With PBEsol, we obtain for scandium monophosphide (ScP) (P63/mmc, No. 194) (started as wurtzite) a volume of 22.4 Å³ per atom. Measurements on ScP (Fm-3m) find a volume of 18.74 Å³/atom (diffraction). Calculations on In3GaAl2Sb5P (Cm, No. 8) with LAK yield a volume of 32.0 Å³ per atom. Calculations on Y3Cu3AlIn2 (Amm2, No. 38) (Amm2 order with 67% unlike pairs) with PBEsol yield a volume of 19.7 Å³ per atom. With r2SCAN, we obtain for ordered HgSe0.6Te0.4 (Imm2, No. 44) a volume of 31.9 Å³ per atom. With r2SCAN, we obtain for Ca2Pd2GaSn3 (Cm, No. 8) a volume of 22.1 Å³ per atom. Calculations on Co2Rh5Pt (I4/mmm, No. 139) with PBEsol yield a volume of 13.1 Å³ per atom. Calculations on Ca3HfSnO7 (I4mm, No. 107) with r2SCAN yield a volume of 13.6 Å³ per atom. With PBEsol, we obtain for CuAl8 (I4/mmm) a volume of 15.5 Å³ per atom.